Simulation summary

compound  space group  system  measured  method  remark  result
hexagonal LiLaTl  P-62m, No. 189  -  -  r²SCAN  -  total magnetic moment per atom 0.00 Bohr magnetons per atom
orthorhombic VPd2  Immm, No. 71  -  -  r²SCAN  -  average energy of a set of vacancies 1.79 eV
orthorhombic Hg2CdTe2S  Cmc2_1, No. 36  interstitial hydrogen atom  -  a hydrogen-like model (on r²SCAN+rVV10's band mass)  a hydrogen-like estimate  depth of the defect's deepest level from the nearer band edge 0.00 eV; EC − ED 0.00 eV
ZnMnTeO6  P-31c  -  -  r²SCAN+U  -  cell volume per atom 10.7 A^3/atom
monoclinic MgAlO(PO4)  P2_1/c, No. 14  -  -  HSE06  -  calculated direct band gap 7.11 eV
monoclinic BaReN3  C2/c, No. 15  -  -  r²SCAN  -  total magnetic moment per atom 0.00 Bohr magnetons per atom
rhombohedral NiRh3Cd2 (0001) surface  R-3m, No. 166  nonmagnetic calculation  -  r²SCAN  -  surface energy per unit area 1.61 J/m²
orthorhombic NiSeO4  Cmcm, No. 63  -  density 4.808 g/cm³ (NiSO4 type, 298 K, X-ray density, X-ray powder diffraction)  r²SCAN+U  -  volumetric mass density 4.77 g/cm³; energy relative to competing phases -79 meV atom⁻¹
tetragonal TiTaAl6  P4/mmm, No. 123  -  -  r²SCAN  -  volumetric mass density 5.18 g/cm³; energy relative to competing phases 2 meV atom⁻¹; cohesive energy (E_coh) 4.68 eV/atom; total DOS at the Fermi energy 0.25 per eV per atom
rhombohedral ordered GeTe0.25Se0.75 (10-11) surface  R3m, No. 160  -  -  r²SCAN+rVV10  may be polar  surface energy per unit area 0.35 J/m²
NbIr  Pmma  (100) surface  -  BEEF-vdW, on RPBE's structures  -  energy of adsorption Ead of hydrogen at the BEEF-vdW level -0.68 eV
CdZn4S5  P3m1  (11-20) surface  -  r²SCAN+rVV10  -  E_vac − E_CBM (semilocal DFT) 3.92 eV; depth of the valence band maximum below the vacuum level in semilocal DFT 5.93 eV
Pr3NSe3  Pnma  -  -  r²SCAN+rVV10  -  DOS effective mass of electrons mde 0.62 m_0; m*_DOS,h 0.95 m_0; minimum CB to CB+1 separation ΔE_min around the CBM 0.24 eV; lightest principal electron mass 0.28 m_0; maximum directional electron effective mass 1.08 m_0; splitting between the spin-up and spin-down conduction band minima 0.00 eV
tetragonal Ag3Hg2In3Te8  P-4, No. 81  neutral silver vacancy  -  r²SCAN+rVV10  -  M_tot(with vacancy) − M_tot(pristine) 0.00 μ_B
monoclinic Ni4AlGe3  Cm, No. 8  -  -  r²SCAN  -  average energy of a set of vacancies 1.01 eV
SrMg4Ag2  P42/mnm  -  -  r²SCAN+rVV10  -  bulk modulus K 45 GPa
rhombohedral Sc2MnFe3 (02-21) surface  R-3m, No. 166  -  -  r²SCAN  -  surface energy per unit area 1.89 J/m²
monoclinic Bi2In3O8  C2/m, No. 12  -  -  r²SCAN  the magnetic order is undecided  highest magnetic moment on any atom 0.10 μ_B; saturation magnetic polarisation Js 0.04 T; absolute spin polarisation at the Fermi level 18 %
Ti2VIn  P4/mmm  -  -  r²SCAN+rVV10  -  cell volume per atom 17.2 A^3/atom
monoclinic SnIr2O6 (0 2 1) surface  C2/m, No. 12  -  -  r²SCAN+rVV10  -  surface energy per unit area 1.86 J/m²
Hf3Cu4Si4  Immm  (015) surface  -  r²SCAN  -  surface energy per unit area 1.77 J/m²
Zr8N7  C2/m  (20-1) surface  -  r²SCAN  -  surface energy per unit area 1.61 J/m²
L12 Pt3Sn (2 2 1) surface  Pm-3m, No. 221  -  -  r²SCAN  -  E_vac − EF 4.89 eV
tetragonal BeAl2SiN4  I-42m, No. 121  -  -  HSE06  -  total magnetic moment per atom 0.00 Bohr magnetons per atom
tetragonal CuNi2O4  I4_1/amd, No. 141  -  -  HSE06  -  highest magnetic moment on any atom 0.88 μ_B; saturation magnetic polarisation Js 0.17 T
tetragonal ordered Mg0.25Cd0.5Zn0.25Se  I-42m, No. 121  -  -  DD-r²SCANH with spin-orbit coupling  -  Eg^dir − Eg (DD-r2SCANH) 0.00 eV
rhombohedral BaGe7P12  R-3, No. 148  -  band gap 1.6 eV (powder, diffuse reflectance)  HSE06  -  calculated direct band gap 1.74 eV; calculated band gap with SOC 1.65 eV
perovskite InCrO3  -  -  -  r²SCAN+rVV10  -  formation energy from the elements -2.18 eV/atom
Li4MnNb2WO12  P1  -  -  r²SCAN  -  rigidity modulus 90 GPa; Young's modulus E 222 GPa
cubic Eu2CdTl  Fm-3m, No. 225  -  -  r²SCAN+rVV10  -  bulk modulus K 39 GPa
hexagonal YNi6Si4 (20-21) surface  P-6m2, No. 187  -  -  RPBE  on the Si side of (20−21), next to Ni, Si and Y  RPBE energy barrier for N2 dissociation from the molecularly adsorbed state 2.03 eV; dissociative adsorption barrier of gas-phase N2 (RPBE) 1.84 eV; DFT-RPBE energy of side-by-side N2 dissociation products 1.01 eV; RPBE energy of the N2 dissociation transition state relative to the gas-phase molecule and clean surface 1.838 eV
tetragonal AgCd2GaTe4  I-42m, No. 121  -  -  DD-r²SCANH with spin-orbit coupling  -  calculated bandgap 1.35 eV